Relaxed structures from a DFT study of Ni on Cd's site in CdSe (P63mc)

They can include metastable forms and reference structures, such as a clean host or a free molecule. Learned potentials proposed many of the starting structures, and made any amorphous part.

A periodic cell (Cd23NiSe24, charge -1, atomic moments summing to 1 μB), relaxed in HSE06 with forces of up to 0.13 eV/Å left:
48
Lattice="8.6326 0 -7.0431 -4.3163 7.476 -7.0431 4.3163 7.476 7.0431" pbc="T T T"
Cd 4.326 4.995 -10.575
Cd 6.419 8.752 -10.574
Se 4.297 4.975 -7.92
Se 2.114 8.733 -7.924
Se 6.453 8.701 -7.912
Cd 4.411 2.458 -7.056
Cd 2.138 6.225 -7.052
Cd 6.518 6.175 -7.075
Cd -2.179 6.292 -7.058
Ni 8.634 2.494 -6.986
Cd 4.293 9.969 -7.04
Cd 8.625 9.953 -7.048
Se 8.646 2.499 -4.545
Se 4.313 2.475 -4.389
Se -2.137 6.236 -4.392
Se 2.145 6.221 -4.395
Se 6.483 6.221 -4.404
Se -0.011 9.962 -4.413
Se 4.32 9.968 -4.385
Se 8.658 9.965 -4.393
Se 6.483 13.723 -4.413
Cd 6.539 1.287 -3.546
Cd 8.638 4.918 -3.53
Cd 4.321 4.977 -3.527
Cd 2.145 8.718 -3.525
Cd 6.495 8.711 -3.528
Cd 10.832 8.738 -3.452
Cd 4.324 12.48 -3.535
Cd 2.144 1.258 -3.439
Cd -0.005 4.965 -3.446
Se 4.288 4.971 -0.87
Se 8.649 4.998 -0.868
Se 2.139 8.665 -0.875
Se 6.51 8.722 -0.878
Se -0.007 12.446 -0.882
Se 4.285 12.457 -0.885
Se 1.944 1.309 -0.815
Se -0.047 4.767 -0.821
Se 10.98 8.834 -0.823
Cd 4.19 2.437 -0.041
Cd 2.047 6.138 -0.012
Cd 6.456 6.217 -0.008
Cd 10.814 6.326 -0.042
Cd 4.311 9.942 -0.028
Se 6.47 6.248 2.646
Se 4.33 9.973 2.609
Se 2.143 6.248 2.653
Cd 4.306 4.982 3.504

A periodic cell (Cd23NiSe24, charge +2), relaxed in HSE06 with forces of up to 0.12 eV/Å left:
48
Lattice="8.6326 0 -7.0431 -4.3163 7.476 -7.0431 4.3163 7.476 7.0431" pbc="T T T"
Se 2.122 8.758 -7.961
Se 6.415 8.762 -7.99
Se 4.266 4.989 -7.908
Cd 6.525 13.721 -7.061
Cd 4.386 2.537 -6.975
Cd 2.119 6.254 -7.011
Cd 6.358 6.3 -7.025
Cd 8.613 9.933 -7.015
Cd 4.285 10.015 -7.008
Se 8.599 2.586 -4.775
Se 6.422 6.277 -4.395
Se -0.022 9.963 -4.433
Se 4.3 9.979 -4.376
Se 8.657 9.954 -4.351
Se 6.473 13.728 -4.426
Se 4.283 2.499 -4.332
Se -2.157 6.217 -4.331
Se 2.089 6.224 -4.346
Cd 6.466 1.253 -3.569
Cd 8.583 5.04 -3.573
Cd -2.185 8.742 -3.602
Cd 4.283 5.02 -3.52
Cd 2.142 8.722 -3.506
Cd 6.47 8.755 -3.487
Cd 0.005 12.437 -3.521
Cd 4.309 12.477 -3.519
Cd 8.6 12.459 -3.518
Cd -0.015 4.932 -3.424
Se 4.261 4.979 -0.868
Se 8.645 5.028 -0.924
Se 2.134 8.67 -0.854
Se -0.007 12.419 -0.872
Se 4.305 12.458 -0.871
Se 1.875 1.224 -0.761
Se 6.565 8.724 -0.842
Se 11.124 8.907 -0.731
Se -0.129 4.778 -0.637
Ni 0.107 2.551 -0.053
Cd 4.248 2.494 -0.023
Cd 6.455 6.221 0.001
Cd 4.338 9.942 -0.043
Cd 2.144 6.21 0.085
Cd 2.145 13.604 0.058
Se 6.461 6.225 2.649
Se 4.337 9.985 2.631
Se 2.158 6.262 2.723
Cd 6.431 8.689 3.536
Cd 2.22 8.773 3.55

A periodic cell (Cd23NiSe24, charge +4), relaxed in HSE06 with forces of up to 0.13 eV/Å left:
48
Lattice="8.6326 0 -7.0431 -4.3163 7.476 -7.0431 4.3163 7.476 7.0431" pbc="T T T"
Cd 2.127 8.682 -10.565
Se 4.295 4.965 -7.943
Se 6.49 8.671 -7.928
Se 2.13 8.755 -7.937
Cd 6.455 6.156 -7.087
Cd 4.314 2.516 -7.004
Ni 8.585 2.526 -6.979
Cd 2.151 6.244 -7.049
Cd -2.223 6.258 -6.996
Cd 4.332 9.968 -7.03
Se 8.643 2.376 -4.667
Se 6.502 6.199 -4.46
Se 4.303 2.479 -4.36
Se -2.154 6.23 -4.359
Se 2.162 6.231 -4.396
Se 0 9.976 -4.412
Se 4.331 9.978 -4.393
Se 8.645 9.962 -4.389
Se 6.468 13.711 -4.434
Cd 0.021 4.942 -3.622
Cd 4.33 4.995 -3.564
Cd 8.629 4.964 -3.573
Cd 6.486 8.697 -3.562
Cd 2.085 1.293 -3.526
Cd -2.109 8.71 -3.514
Cd 2.169 8.719 -3.538
Cd 0.008 12.455 -3.531
Cd 4.3 12.463 -3.525
Cd 8.604 12.453 -3.548
Se 0.084 4.574 -0.904
Se 4.345 5.007 -0.91
Se 8.651 4.99 -0.927
Se 2.144 8.659 -0.885
Se 6.53 8.711 -0.903
Se -0.004 12.466 -0.881
Se 4.264 12.542 -0.87
Se 11.031 8.909 -0.784
Se 1.833 1.548 -0.744
Cd 4.33 9.979 -0.124
Cd 4.327 2.566 0.006
Cd 2.213 6.188 0.021
Cd 6.505 6.242 0.033
Cd 10.814 6.242 -0.028
Cd 0.017 9.95 -0.007
Se 4.292 9.958 2.56
Se 2.154 6.229 2.662
Se 6.471 6.274 2.689
Cd 2.174 8.746 3.5

A periodic cell (Cd23NiSe24, charge -2), relaxed in HSE06:
48
Lattice="8.6326 0 -7.0431 -4.3163 7.476 -7.0431 4.3163 7.476 7.0431" pbc="T T T"
Cd 4.336 5.008 -10.588
Cd 6.377 8.792 -10.597
Se 4.327 4.96 -7.929
Se 2.129 8.722 -7.937
Se 6.466 8.68 -7.929
Cd 6.598 6.124 -7.12
Cd 2.163 6.213 -7.071
Cd -2.185 6.388 -7.08
Ni 8.613 2.476 -7.034
Cd 4.307 9.953 -7.047
Se 8.639 2.469 -4.698
Se 4.32 2.474 -4.402
Se 2.162 6.221 -4.409
Se 6.513 6.213 -4.436
Se -2.128 6.257 -4.407
Se -0.009 9.978 -4.417
Se 4.324 9.972 -4.388
Se 8.662 9.973 -4.411
Se 6.482 13.724 -4.423
Cd 6.582 1.311 -3.568
Cd 8.656 4.843 -3.575
Cd 4.348 4.977 -3.54
Cd 2.139 8.72 -3.533
Cd 6.506 8.7 -3.545
Cd 4.33 12.489 -3.524
Cd 2.155 1.289 -3.394
Cd -0.003 4.977 -3.431
Cd 10.818 8.729 -3.408
Se 4.304 4.983 -0.88
Se 8.646 4.977 -0.899
Se 2.131 8.678 -0.883
Se 6.483 8.725 -0.891
Se -0.005 12.485 -0.882
Se 4.273 12.477 -0.873
Se 1.904 1.423 -0.78
Se 0.017 4.663 -0.824
Se 11.015 8.868 -0.792
Cd 4.206 2.438 -0.058
Cd 10.777 6.36 -0.066
Cd 2.038 6.133 -0.036
Cd 6.475 6.218 -0.012
Cd 8.728 9.896 -0.036
Cd -0.018 9.981 -0.032
Cd 4.293 9.959 -0.014
Se 2.142 6.253 2.64
Se 6.484 6.274 2.648
Se 4.322 9.974 2.62
Cd 4.313 5.003 3.501

A periodic cell (Cd23NiSe24, charge +4, atomic moments summing to 1.7 μB), relaxed in HSE06 with forces of up to 0.11 eV/Å left:
48
Lattice="8.6326 0 -7.0431 -4.3163 7.476 -7.0431 4.3163 7.476 7.0431" pbc="T T T"
Se 2.144 8.748 -7.952
Se 6.472 8.691 -7.953
Se 4.295 4.99 -7.928
Cd 6.487 6.185 -7.062
Cd 4.376 2.519 -6.997
Ni 8.63 2.495 -7.013
Cd -2.192 6.268 -6.999
Cd 2.156 6.262 -7.034
Cd 4.327 9.983 -7.04
Se 8.631 2.49 -4.643
Se 4.29 2.477 -4.357
Se -2.145 6.213 -4.357
Se 2.127 6.22 -4.383
Se 6.464 6.233 -4.423
Se 8.654 9.948 -4.375
Se 0 9.963 -4.416
Se 4.314 9.97 -4.391
Se 6.472 13.703 -4.419
Cd 6.476 1.241 -3.56
Cd 8.614 4.978 -3.56
Cd -2.166 8.725 -3.559
Cd 2.103 1.26 -3.475
Cd -0.002 4.921 -3.485
Cd 4.299 4.985 -3.529
Cd 2.143 8.71 -3.516
Cd 6.466 8.712 -3.513
Cd -0.005 12.44 -3.519
Cd 8.61 12.445 -3.528
Cd 4.305 12.465 -3.518
Se 4.33 4.998 -0.883
Se 8.669 5 -0.91
Se 2.149 8.668 -0.868
Se 6.535 8.739 -0.867
Se 0.015 12.433 -0.874
Se 4.28 12.507 -0.867
Se 1.924 1.372 -0.768
Se 0.009 4.723 -0.779
Se 11.017 8.859 -0.78
Cd 4.332 9.97 -0.065
Cd 4.29 2.511 -0.019
Cd 2.167 6.179 0.042
Cd 6.502 6.237 0.012
Cd 10.837 6.264 -0.017
Cd 0.01 9.939 0.017
Se 4.318 9.967 2.588
Se 2.159 6.25 2.687
Se 6.468 6.253 2.667
Cd 2.199 8.744 3.551

A periodic cell (Cd23NiSe24, charge +2), relaxed in DD-RSH-CAM with forces of up to 0.34 eV/Å left:
48
Lattice="8.6326 0 -7.0431 -4.3163 7.476 -7.0431 4.3163 7.476 7.0431" pbc="T T T"
Cd 6.435 8.75 -10.597
Se 2.133 8.724 -7.958
Se 4.285 4.955 -7.903
Se 6.418 8.739 -7.941
Cd 2.129 6.215 -7.054
Cd 4.433 2.445 -7.027
Cd 6.394 6.267 -6.995
Cd 8.614 9.913 -7.021
Cd 4.263 10.011 -7.042
Se 8.622 2.521 -4.553
Se 4.268 2.479 -4.373
Se -2.183 6.229 -4.373
Se 2.106 6.219 -4.399
Se 6.459 6.22 -4.366
Se 0.002 9.944 -4.416
Se 8.641 9.918 -4.365
Se 4.301 9.991 -4.397
Se 6.48 13.692 -4.409
Cd 6.457 1.24 -3.569
Cd -0.05 4.96 -3.467
Cd 4.274 4.995 -3.522
Cd 8.638 4.955 -3.518
Cd 2.164 8.699 -3.511
Cd 6.427 8.71 -3.5
Cd -0.054 12.421 -3.526
Cd 8.622 12.414 -3.502
Cd 4.285 12.501 -3.532
Cd 2.096 1.227 -3.442
Cd 10.826 8.732 -3.414
Se 4.26 4.988 -0.874
Se 8.647 5.036 -0.875
Se 2.171 8.742 -0.871
Se 6.526 8.728 -0.858
Se -0.026 12.415 -0.878
Se 4.259 12.491 -0.885
Se 2.015 1.292 -0.781
Se -0.072 4.963 -0.787
Se 11.058 8.87 -0.76
Cd 4.28 2.473 -0.025
Ni 0.15 2.669 0.049
Cd 6.443 6.207 -0.008
Cd 2.105 6.262 0.014
Cd 10.843 6.307 -0.015
Cd 4.367 9.996 -0.014
Cd 2.087 13.72 0.02
Se 6.423 6.239 2.648
Se 4.311 9.977 2.635
Se 2.143 6.265 2.669

A periodic cell (Cd23NiSe24, charge +1, atomic moments summing to 2.7 μB), relaxed in DD-RSH-CAM with forces of up to 0.76 eV/Å left:
48
Lattice="8.6326 0 -7.0431 -4.3163 7.476 -7.0431 4.3163 7.476 7.0431" pbc="T T T"
Cd 4.361 4.961 -10.563
Se 2.144 8.704 -7.964
Se 4.328 4.98 -7.915
Se 6.446 8.716 -7.941
Cd 6.529 6.22 -7.065
Cd 6.523 13.725 -7.05
Cd 4.281 2.5 -7.004
Ni 8.521 2.472 -7.023
Cd 2.156 6.205 -7.049
Cd -2.209 6.291 -7.037
Cd 4.276 9.977 -7.04
Se 8.671 2.524 -4.539
Se 4.31 2.478 -4.355
Se 2.142 6.214 -4.398
Se 6.495 6.22 -4.412
Se -2.136 6.252 -4.384
Se 0.042 9.954 -4.423
Se 4.321 10.005 -4.396
Se 8.622 9.952 -4.4
Se 6.515 13.703 -4.407
Cd 6.548 1.258 -3.584
Cd -0.017 4.967 -3.465
Cd 4.32 5.003 -3.528
Cd 8.667 4.967 -3.53
Cd 2.202 8.697 -3.513
Cd 6.444 8.7 -3.523
Cd -2.152 8.771 -3.545
Cd -0.013 12.43 -3.528
Cd 4.325 12.516 -3.52
Cd 2.14 1.241 -3.428
Se 4.31 4.974 -0.88
Se 8.656 4.99 -0.885
Se 2.174 8.684 -0.868
Se 6.47 8.7 -0.879
Se 0.007 12.422 -0.882
Se 4.271 12.497 -0.876
Se 1.984 1.348 -0.778
Se 0.021 4.83 -0.803
Se 10.815 8.768 -0.839
Cd 4.298 2.466 -0.038
Cd 2.143 6.192 0.036
Cd 6.481 6.196 0.011
Cd 0.003 9.913 -0.004
Cd 4.338 9.995 -0.011
Se 4.336 9.978 2.633
Se 2.176 6.265 2.674
Se 6.462 6.251 2.659
Cd 2.172 8.777 3.539

A periodic cell (Cd23NiSe24, charge -1, atomic moments summing to 1 μB), relaxed in DD-RSH-CAM with forces of up to 0.25 eV/Å left:
48
Lattice="8.6326 0 -7.0431 -4.3163 7.476 -7.0431 4.3163 7.476 7.0431" pbc="T T T"
Cd 4.354 4.968 -10.566
Cd 6.454 8.779 -10.573
Se 4.317 4.939 -7.911
Se 2.102 8.702 -7.918
Se 6.425 8.722 -7.914
Cd 2.149 6.181 -7.059
Cd 6.509 6.205 -7.082
Cd -2.222 6.286 -7.057
Cd 4.247 9.99 -7.05
Ni 8.575 2.537 -6.986
Se 8.679 2.532 -4.507
Se 4.315 2.462 -4.37
Se 2.138 6.209 -4.401
Se 6.489 6.213 -4.408
Se -2.15 6.258 -4.397
Se 0.025 9.944 -4.414
Se 8.635 9.948 -4.399
Se 4.326 10.01 -4.394
Se 6.512 13.737 -4.389
Cd 6.58 1.315 -3.539
Cd -0.036 4.971 -3.462
Cd 4.318 4.982 -3.531
Cd 8.68 4.951 -3.523
Cd 2.196 8.702 -3.533
Cd 6.456 8.698 -3.525
Cd 4.323 12.535 -3.53
Cd 2.134 1.239 -3.426
Se 4.273 4.949 -0.877
Se 8.656 5.014 -0.861
Se 2.18 8.696 -0.884
Se 6.504 8.699 -0.874
Se 10.931 8.78 -0.857
Se -0.013 12.405 -0.886
Se 4.265 12.476 -0.881
Se 1.949 1.298 -0.807
Se -0.044 4.841 -0.837
Cd 4.176 2.411 -0.035
Cd 2.059 6.179 -0.046
Cd 6.444 6.184 -0.01
Cd 10.843 6.297 -0.009
Cd -0.005 9.904 -0.007
Cd 8.735 9.89 0.008
Cd 4.353 9.974 -0.019
Se 6.445 6.241 2.647
Se 2.162 6.263 2.622
Se 4.332 9.98 2.618
Cd 4.278 4.957 3.505
Cd 2.187 8.747 3.569

A periodic cell (Cd23NiSe24, charge +4), relaxed in DD-RSH-CAM with forces of up to 0.25 eV/Å left:
48
Lattice="8.6326 0 -7.0431 -4.3163 7.476 -7.0431 4.3163 7.476 7.0431" pbc="T T T"
Se 4.324 4.949 -7.928
Se 2.142 8.699 -7.942
Se 6.449 8.705 -7.931
Cd 2.166 6.188 -7.053
Cd 6.505 6.195 -7.091
Cd 4.282 9.997 -7.058
Cd 4.419 2.447 -7.04
Ni 8.595 2.543 -7.008
Cd -2.216 6.295 -7.046
Se 8.64 2.503 -4.499
Se 4.294 2.478 -4.384
Se 2.139 6.212 -4.401
Se 6.494 6.21 -4.43
Se -2.154 6.261 -4.396
Se 0.025 9.954 -4.435
Se 4.324 10.003 -4.404
Se 8.615 9.96 -4.409
Se 6.498 13.705 -4.417
Cd 6.483 1.244 -3.559
Cd 2.108 1.253 -3.463
Cd -0.038 4.954 -3.515
Cd 4.315 4.994 -3.54
Cd 8.668 4.958 -3.537
Cd 2.192 8.699 -3.538
Cd 6.445 8.684 -3.539
Cd -2.162 8.774 -3.535
Cd 8.658 12.443 -3.532
Cd 4.312 12.511 -3.532
Se 4.312 4.975 -0.887
Se 8.678 5.016 -0.887
Se 2.176 8.694 -0.887
Se 6.534 8.714 -0.886
Se 10.964 8.814 -0.879
Se 0.006 12.425 -0.894
Se 4.266 12.502 -0.878
Se 1.945 1.367 -0.808
Se -0.001 4.812 -0.85
Cd 4.28 2.457 -0.06
Cd 4.362 9.97 -0.068
Cd 2.128 6.194 -0.006
Cd 6.484 6.202 -0.001
Cd 10.858 6.291 -0.025
Cd 0.006 9.914 -0.015
Se 2.159 6.274 2.643
Se 4.322 9.978 2.584
Se 6.446 6.251 2.652
Cd 4.276 4.954 3.499
Cd 2.165 8.779 3.512

A periodic cell (Cd23NiSe24, charge -2), relaxed in DD-RSH-CAM with forces of up to 0.19 eV/Å left:
48
Lattice="8.6326 0 -7.0431 -4.3163 7.476 -7.0431 4.3163 7.476 7.0431" pbc="T T T"
Cd 4.381 4.953 -10.572
Cd 6.442 8.803 -10.61
Se 2.112 8.707 -7.961
Se 6.425 8.717 -7.953
Se 4.313 4.921 -7.918
Ni 8.474 2.673 -7.125
Cd 2.154 6.2 -7.083
Cd 6.489 6.199 -7.112
Cd -2.236 6.313 -7.058
Cd 8.623 9.9 -7.056
Cd 4.253 9.986 -7.053
Cd 6.528 13.722 -7.046
Se 8.627 2.515 -4.66
Se 2.176 6.214 -4.426
Se 6.513 6.205 -4.447
Se -2.128 6.265 -4.401
Se 0.034 9.944 -4.435
Se 8.703 9.934 -4.4
Se 4.358 10.005 -4.403
Se 6.533 13.693 -4.394
Se 4.305 2.469 -4.325
Cd 6.565 1.266 -3.582
Cd 8.677 4.922 -3.555
Cd 0.006 4.956 -3.557
Cd 6.515 8.7 -3.575
Cd 4.346 5.004 -3.511
Cd 2.212 8.71 -3.55
Cd 0.005 12.424 -3.545
Cd 4.333 12.521 -3.521
Cd 2.126 1.241 -3.415
Cd 10.855 8.722 -3.41
Se 0.038 4.929 -0.888
Se 4.291 4.958 -0.862
Se 8.667 4.996 -0.904
Se 2.18 8.717 -0.904
Se 6.488 8.679 -0.914
Se 0.003 12.406 -0.891
Se 4.257 12.5 -0.875
Se 1.881 1.391 -0.786
Se 10.86 8.783 -0.759
Cd 4.207 2.417 -0.053
Cd 2.143 6.246 0.022
Cd 6.474 6.174 -0.004
Cd 4.353 9.981 -0.046
Cd 8.609 9.911 0.077
Se 4.332 9.952 2.602
Se 2.181 6.256 2.673
Se 6.471 6.255 2.653

A periodic cell (Cd23NiSe24, charge +4, atomic moments summing to 1.9 μB), relaxed in DD-RSH-CAM with forces of up to 0.27 eV/Å left:
48
Lattice="8.6326 0 -7.0431 -4.3163 7.476 -7.0431 4.3163 7.476 7.0431" pbc="T T T"
Cd 6.449 8.756 -10.57
Se 4.327 4.939 -7.906
Se 2.158 8.684 -7.932
Se 6.444 8.709 -7.918
Cd 2.161 6.173 -7.052
Cd 6.505 6.206 -7.068
Cd 4.467 2.421 -7.044
Cd -2.227 6.291 -7.04
Cd 8.63 9.91 -7.023
Cd 4.283 9.997 -7.047
Se 8.601 2.485 -4.467
Se 4.274 2.468 -4.391
Se -2.194 6.248 -4.39
Se 2.116 6.212 -4.404
Se 6.472 6.2 -4.409
Se -0.003 9.942 -4.424
Se 8.628 9.919 -4.364
Se 4.295 9.982 -4.394
Se 6.476 13.682 -4.404
Cd 6.433 1.216 -3.542
Cd 8.64 4.948 -3.509
Cd -0.061 4.953 -3.535
Cd 4.285 4.979 -3.547
Cd 2.158 8.691 -3.517
Cd 6.421 8.681 -3.52
Cd -0.056 12.416 -3.525
Cd 8.632 12.413 -3.509
Cd 4.286 12.492 -3.533
Cd 10.814 8.734 -3.444
Se 0.03 4.917 -0.882
Se 4.298 4.986 -0.889
Se 8.678 5.024 -0.861
Se 2.18 8.732 -0.872
Se 6.543 8.718 -0.865
Se -0.005 12.413 -0.875
Se 4.257 12.499 -0.878
Se 2.033 1.35 -0.824
Se 11.076 8.864 -0.793
Cd 4.333 2.478 -0.043
Cd 6.473 6.199 -0.002
Cd 2.139 6.251 0.01
Cd 10.864 6.311 -0.016
Cd 4.378 9.991 -0.04
Ni 0.168 2.677 0.077
Se 4.303 9.963 2.61
Se 6.422 6.236 2.655
Se 2.138 6.256 2.669
Cd 6.417 8.712 3.573
